1. PbZnSSe in P3m1: MVS (remark: doubtful) me* 0.46 m_e
2. orthorhombic PtSi in Pnma, +1.5% biaxial strain in the (100) plane: SevenNet-l3i5 (machine-learned potential) wavenumber of the lowest-lying optical phonon at the Brillouin zone centre (negative if imaginary) -46.44 cm^-1
3. MgAg2SnSe3Te in Cm: r2SCAN+SOC E_f -0.52 eV per atom
4. ordered Cd1.5Hg0.5BeTe3 in P3m1: DFT-HSE06 (remark: without LO-TO splitting) highest optical phonon frequency at Γ 483 cm^-1
5. CdAlF6 in R-3: DFT-HSE06 (remark: doubtful: it includes the strain energy of another functional's geometry) E_f -2.49 eV per atom
6. NbGe2 in Fddd: PBEsol+DMFT maximum long-time d-shell magnetic moment in the paramagnetic phase 0.055 μB, highest instantaneous on-site magnetic moment of the d electrons 1.728 μB, effective mass enhancement 1.078
7. full-Heusler Co2FeAl, uniaxial [001] strain of -2.4%: SevenNet-l3i5 (machine-learned potential) wavenumber of the lowest-lying optical phonon at the Brillouin zone centre (negative if imaginary) 188.9 cm^-1
8. SrPbHf2O6 in Imm2: DD-r2SCANH computed energy band gap 5.33 eV
9. CGe2Si5 in I-42m, applied [110]–[001] shear of +0.75%: GW (G0W0 from HSE06) computed energy band gap 0.91 eV
10. Ca3Ag2Ga in P4/mmm: MACE-MPA-0 (machine-learned potential) elastic tensor component C44 24.17 GPa, Voigt-Reuss-Hill Poisson ratio ν_VRH 0.243, polycrystalline longitudinal sound velocity 3.725 km s⁻¹, polycrystalline shear wave velocity 2.172 km s⁻¹, θD from the mean sound velocity 243.8 K
11. LuNbAl4 in F-43m: MACE-MPA-0 (machine-learned potential) atomic volume 17.5 Å³/atom
12. TaNbMo2 in F-43m: DFT-HSE06 (remark: doubtful: it includes the strain energy of another functional's geometry) ΔE relative to P4/mmm 82.16 meV atom⁻¹
13. ZrGeO4 in I41/a, +4.5% biaxial strain in the (001) plane, other dimensions held: CHGNet 0.3.0 (machine-learned potential) strain energy 62.62 meV atom⁻¹, mean in-plane stress σ∥ (positive = tensile) 18.89 GPa
14. Cr5Cu in P2/m: DFT-PBEsol mean density of states in a window of roughly ±0.4 eV centred on EF 0.972 states/eV per atom
15. Zn4SeSPo2 in I-4, +3% uniaxial strain along [110]: DFT-HSE06 computed direct band gap 1.143 eV
16. NaBaAs in P63/mmc: DFT-PBEsol bulk modulus 32 GPa
17. GaGe2Bi in I-42d, cell parameters taken from GaGe2Sb: r2SCAN+SOC mean density of states in a window of roughly ±0.2 eV centred on EF 0.061 states/eV per atom
18. ordered ReS0.75Se1.25 in P3m1: DFT (LDA) E_f -0.24 eV per atom
19. NiPt3Co4 in C222: DFT-PBEsol mean density of states in a window of roughly ±0.2 eV centred on EF 1.122 states/eV per atom, spin polarization ratio near the Fermi energy -63.78 %, GH 104.7 GPa, polycrystalline Young's modulus (Hill) 275.3 GPa, maximum local spin moment 1.825 μB, Voigt-Reuss-Hill Poisson ratio ν_VRH 0.315
20. BaCuF4 in P4/mbm: DFT-HSE06 net spin moment 0.17 μB/atom
21. Sc2SiSe in R-3m: MACE-MPA-0 (machine-learned potential) wavenumber of the lowest-lying optical phonon at the Brillouin zone centre (negative if imaginary) 158.6 cm^-1
22. rhombohedral double perovskite Ba2BiTaO6, +2% isotropic strain within the (10-10) plane: DFT-HSE06 (remark: doubtful: the cells may differ in a second way, such as a distortion that only some of them made, so their differences needn't come from the stated change) computed direct band gap 3.502 eV [experimental value: Ba2BiTaO6 (R-3): band gap = 3.2 eV (film, 40 nm, optical absorption)]
23. Ba2CaPbSe4 in P2/m: DFT-r2SCAN D_calc 5.412 g/cm³, mean nearest-neighbor separation 3.122 Å, lattice constant a 7.759 Å, cell parameter along the b axis 4.496 Å, cell parameter along the c axis 7.814 Å, β (conventional cell) 109.4 degrees
24. oxygen difluoride (OF2) in I41/amd: r2SCAN+D3(BJ)-ATM+SOC computed direct band gap 3.692 eV